Computed values

| Compound | Symmetry | System | Theory | Remark | Result | lab value |
|---|---|---|---|---|---|---|
| HgCuAgSiS4 | No. 7 | - | HSE | - | calculated Eg^dir 1.97 eV | - |
| InSnBr3 | R3c | - | HSE06 with spin-orbit coupling where it matters, at 300 K | - | n-type DOS effective mass md* at the HSE06 level 2.51 m₀ | - |
| aluminum orthotantalate | No. 12 | - | r²SCAN | - | κL along the highest-κ direction at 300 K (r2SCAN, BTE) 23.00 W/(m K) | - |
| Zr2N (21-31) surface | No. 162 | - | r²SCAN | - | work function Φ 3.49 eV | - |
| Mg2Cu3SbO6 (10-11) surface | No. 167 | - | r²SCAN | may be polar | surface energy per unit area 1.36 J/m² | - |
| Mg2TeO5 | No. 15 | temperature: 300 | r²SCAN | - | κL along the highest-κ direction at 300 K (r2SCAN, BTE) 13.63 W/(m K); average lattice thermal conductivity κL at 300 K without isotope scattering (Boltzmann transport equation, r2SCAN) 10.55 W/(m K); r2SCAN BTE 4ph share of heat-carrying phonon scattering at T = 300 K 5.2 %; phonon mean free path at 50% cumulative lattice thermal conductivity at 300 K (BTE, r2SCAN) 45.2 nm; phononic thermal conductivity κph parallel to the crystallographic a axis at 300 K from the BTE at the r2SCAN level 9.18 W/(m K); lattice thermal conductivity along the b axis at 300 K (BTE, r2SCAN) 8.62 W/(m K) | - |
| PdSb2 | Pa-3 | - | r2SCAN+rVV10, from the Fermi surface | - | average plasma frequency 2.85 eV | - |
| LaCsO2 | No. 194 | - | r2SCANh | - | net magnetic moment μ 0.00 μB/atom | - |
| columbite calcium metaniobate | - | - | Boltzmann equation in the hybrid HSE06 | - | relative weight of the Wigner coherence term in κ_lat at 300 K (BTE with the HSE06 hybrid functional) 15.31 %; max-to-min anisotropy ratio of the phonon thermal conductivity at 300 K from HSE06 BTE calculations 1.95; κL along the lowest-κ direction at 300 K (HSE06, BTE) 2.86 W/(m K); mean relative phonon linewidth at 300 K (HSE06) 2.1 %; average lattice thermal conductivity at 300 K (HSE06) 3.79 W/(m K) | - |
| Ti3Ba4O10 | No. 42 | - | r2SCANh | - | mean atomic volume 13.9 Å3/atom | - |
| Mn23Ho6 | No. 225 | - | r²SCAN | 4f moments left out | net magnetic moment μ 1.20 μB/atom | saturation moment per atom 1.91 μB |
| Y6IrO12 | R-3 | - | r²SCAN | the magnetic order is undecided | net magnetic moment μ 0.16 μB/atom | - |
| Bi4As2S3 | No. 164 | - | HSE | without spin-orbit coupling | calculated Eg 0.00 eV | - |
| cubic boron monoarsenide | - | - | r2SCAN+rVV10 | - | κL along the highest-κ direction at 300 K (r2SCAN, BTE) 1432.56 W/(m K) | - |
| V3SCl7 | P3m1 | (11-20) surface | r2SCAN+rVV10 | - | surface energy per unit area 0.55 J/m² | - |
| ScHf3 | P63/mmc | - | r²SCAN | - | √⟨v_F²⟩ 3.69 10⁵ m/s; ωp (E ∥ a) 3.08 eV; b-axis plasma energy ħω_p 3.08 eV; plasma frequency ωp along c 3.31 eV | - |
| Ca4Ni2RuC5 | C2 | - | GGA-PBEsol | - | ρel-ph (T = 300 K, lowest-resistivity direction) 41.37 uOhm cm; resistivity anisotropy ρ_max/ρ_min 53.60; phonon-limited electrical resistivity at 77 K from the Ziman formula 16.03 uOhm cm; temperature coefficient of the phonon-limited resistivity at 300 K 0.387 % per K; electron momentum relaxation time at 300 K (Drude model) 14.5 fs; DFT-PBEsol intraband plasma frequency 1.81 eV | - |
| IrSb2 | No. 14 | - | r²SCAN | - | net magnetic moment μ 0.00 μB/atom | - |
| dipotassium trisulfide | No. 36 | - | r2SCAN+rVV10 | - | mean atomic volume 26.3 Å3/atom | volume 27.08 Å³/atom (diffraction) |
| GaFeMn | No. 194 | - | r²SCAN | - | net magnetic moment μ 2.00 μB/atom | - |
| Ti2HfC3 (010) surface | No. 71 | - | r²SCAN | - | surface energy per unit area 1.76 J/m² | - |
| Fe4ZrP2 | No. 136 | - | r²SCAN | - | maximum local magnetic moment 2.47 μ_B; μ_0M_s 1.22 T; Fermi-level spin polarization magnitude 45 %; FM stabilisation energy against the most favourable competing order 37 meV per magnetic atom | - |
| Y4P3S | No. 139 | - | r2SCAN+rVV10 | - | shear modulus G 68 GPa; Young's modulus 164 GPa | - |
| V4ZnCu3O14 | No. 1 | - | HSE | - | mean free path above which phonons carry half of the heat at 300 K (Boltzmann transport, HSE06) 11.6 nm; HSE06-BTE ratio of four-phonon to total scattering for heat-conducting modes at T = 300 K 29.0 % | - |
| SnGa4Sb2Se (102) surface | No. 82 | - | r2SCAN+rVV10 | - | surface energy per unit area 0.64 J/m² | - |
| VDy2O5 | No. 14 | - | derived from displacements and Berry phases for the dielectric response (r2SCAN+U) | - | lowest polar phonon frequency 86 cm⁻¹ | - |
| Cu2BeGeS4 | I-42m | gap: HSE06, wavelength: 589, thickness: 500 | r2SCAN with independent particles and HSE06's gap, where absorption reaches 1 per μm | by direct transitions alone, 0.12 eV above the indirect gap | optical absorption edge taken at α = 1 μm⁻¹ 1.76 eV | - |
| cadmium(II) telluride | - | temperature: 300 | HSE | - | c-axis lattice thermal conductivity at 300 K from the Boltzmann transport equation with HSE06 6.81 W/(m K); HSE06 gain in phonon thermal conductivity at 300 K on removing isotope scattering 1.86 % | thermal conductivity 6.3 W/(m K) (cubic, 300 K) |
| clinopyroxene magnesium metagermanate | - | - | r2SCAN, of the electrons alone, at long wavelengths | - | n_max − n_min 0.034; optical index n 1.780 | MgGeO3 (phase not stated): refractive index 1.759 (at 589 nm, greatest principal value) |
| TlAlF4 | C2/c | - | PBE0 | - | heat of formation -3.14 eV per atom | - |
| lanthanum diphosphide | No. 9 | - | r2SCAN's bands fitted to HSE06's (with spin-orbit coupling) | - | SOC-included HSE06 gap of the input bands 1.02 eV | - |
| hexagonal tantalum diboride (10-11) surface | - | - | GGA-PBEsol | - | surface energy per unit area 1.86 J/m² | - |